Calculated properties

| Compound | Symmetry | System | Method | Remark | Result | measured |
|---|---|---|---|---|---|---|
| YRuAl11 | P-1, #2 | neutral point defect V_Al (next to 9 Al, 1 Ru and 2 Y), 26-atom cell | HSEsol+SOC | - | density of states within about 0.4 eV of the Fermi level 0.330 states/eV per atom | - |
| Sr2TlInI6 | R3, #146 | neutral point defect V_Sr (site 1 of 2), 30-atom cell | DD-RSH-CAM | - | calculated widest gap near the Fermi level 2.781 eV; calculated gap between filled and empty levels 2.781 eV | - |
| Cs3ClBr2 | P-3m1, #164 | (10-10) surface plane, 17.4 Å film | r2SCAN | - | ionization energy 4.92 eV | - |
| Cs2AgGaCl6 | Fm-3m, #225 | (110) surface plane, 10.8 Å film | LDA | - | electron affinity 5.14 eV | - |
| Hf3Zr6N | Cmc21, #36 | (010) surface plane, 8.4 Å film | r²SCAN+SOC | - | density of states within about 0.2 eV of the Fermi level 1.001 states/eV per atom | - |
| Y2C | P-3m1 | (11-20) surface, 3.5 Å film | PBEsol | - | work function 2.49 eV | Y2C (R-3m): work function 2.9 eV (polycrystal, photoelectron spectroscopy) |
| KSrBi | P63/mmc, #194 | - | PBEsol | - | formation energy -0.72 eV/atom | - |
| Ge6Si3C | I-4m2, #119 | point defect B_C, 1 in 5 | LDA | doubtful: it includes the strain energy of another functional's geometry | substitution energy -1.64 eV | - |
| YHBrI | P63mc, #186 | point defect S_Br, 1 in 8 | HSEsol | doubtful: the run may have ended in a false, metastable or unconverged electronic or spin state | calculated widest gap near the Fermi level 3.663 eV; calculated gap between filled and empty levels 0.000 eV; net spin moment of the cell 0.500 μB; largest spin moment on one atom 0.094 μB | - |
| Ag2HgGeS2Te2 | Fmm2, #42 | point defect Br_Te, 1 in 8 | WC | - | density of states within about 0.4 eV of the Fermi level 0.174 states/eV per atom | - |
| CoNi2Al4 | R-3m | Fe substituting for Ni, 1 in 8 | PBEsol | - | density of states within about 0.4 eV of the Fermi level 0.386 states/eV per atom | - |
| Y8ZnAs3Te4 | R-3m, #166 | point defect Si_As, 1 in 6 | PBEsol | - | density of states within about 0.4 eV of the Fermi level 0.435 states/eV per atom | - |
| MgSnGe2O6 | C2/c, #15 | (001) surface plane, 10.7 Å film | HISS | - | calculated band gap 4.33 eV | - |
| CsLiI2 | P4/nmm, #129 | neutral point defect V_Li, 64-atom cell, from the pure elements | PBEsol | - | formation energy 3.01 eV | - |
| Fe7Ni2 | P-3m1, #164 | (0001) surface plane, 14.6 Å film | PBEsol | - | net magnetic moment 2.17 μB/atom | - |
| MnGe2 | I4/mcm, #140 | - | optB86b-vdW | - | calculated band gap 0.00 eV | - |
| Pt2Ni12Si7 | P-6 | neutral Pt vacancy (site 2 of 2), 42-atom cell, from the pure elements | r2SCAN | - | formation energy 1.11 eV | - |
| B4PAs2Sb | R3m, #160 | (11-20) surface plane, 8.5 Å film | HISS+SOC | doubtful: it includes the strain energy of another functional's geometry | surface energy 1.51 J/m2 | - |
| AuAg4 | - | (110) film, about 9 Å thick ({210} on the underlying cubic axes), with Pd for the outermost Ag | r2SCAN | doubtful | density of states within about 0.2 eV of the Fermi level 0.300 states/eV per atom | - |
| TiNi8 | I4/mmm, #139 | - | MEAM (force field) | without LO-TO splitting | highest zone-center phonon frequency 288 cm-1 | - |
| Cd3SnTe4 | Pm-3m, #221 | - | LAK | - | density of states within about 0.4 eV of the Fermi level 0.180 states/eV per atom; energy of mixing from SnTe and CdTe in the Fm-3m structure -8.407 meV/atom | - |
| GdAlO3 | R-3c, #167 | - | HSE06 | - | largest spin moment on one atom 6.849 μB | GdAlO3 (Pnma): ordered moment 6.1 μB (for Gd, below 0.83 of the Néel temperature, neutron diffraction) |
| CaBi | P4/mmm | (110) surface, 10.5 Å film | r2SCAN | - | work function 3.37 eV | - |
| Y2Ti2O5S2 | I4/mmm | (101) surface, 11.1 Å film | HSE06 | - | ionization energy 5.36 eV | - |
| Mn5Si3-type Zr5Si3 | P63/mcm | - | optB86b-vdW | - | density of states within about 0.4 eV of the Fermi level 0.543 states/eV per atom | - |
| La2GeS5 | Pbam, #55 | neutral point defect V_Ge, 32-atom cell | r²SCAN-L | - | calculated gap between filled and empty levels 0.000 eV | - |
| Sn3Te4 | R-3m | neutral Te-on-Sn antisite (site 2 of 2), 28-atom cell | rVV10 | - | density of states within about 0.4 eV of the Fermi level 0.513 states/eV per atom | - |
| Zr6GaBi2 | P-62m, #189 | - | r2SCAN | - | density 8.360 g/cm³; mean distance to the nearest neighbour 2.887 Å; lattice constant a 7.714 Å; lattice constant c 3.990 Å; mean distance from Zr to its 11 nearest neighbours 3.191 Å | - |
| Ba2ZnAl | R3m, #160 | (11-20) surface plane, 8.9 Å film | r²SCAN+SOC | - | work function 2.58 eV | - |
| Ga8Te3Se5 | Pm | Br substituting for Te (site 1 of 3), 1 in 6 | r²SCAN+D3(BJ) | doubtful: the k-mesh, or the interpolation on it, may be too coarse | mean distance from the doped site to its 3 nearest neighbours 2.662 Å | - |
| SrAgIn2 | Cmcm | neutral In-on-Ag antisite, 32-atom cell, from the pure elements | PET-OMat-S (machine-learned potential) | - | formation energy -0.02 eV | - |
| Rh2Sb | Pnma, #62 | (100) surface plane, 11.4 Å film | rev-vdW-DF2 | - | work function 4.27 eV | - |